First-principles data

When unstrained SrAl4O7 (C2/c) is measured, the volume is 13.03 Å³/atom (diffraction). With PBEsol, we obtain for monoclinic SrAl4O7 (#15) (+1% biaxial strain in the (001) plane) a volume of 13.3 Å³/atom. With PBEsol, we obtain for AuCoS2 (P63/mmc) a volume of 16.3 Å³/atom.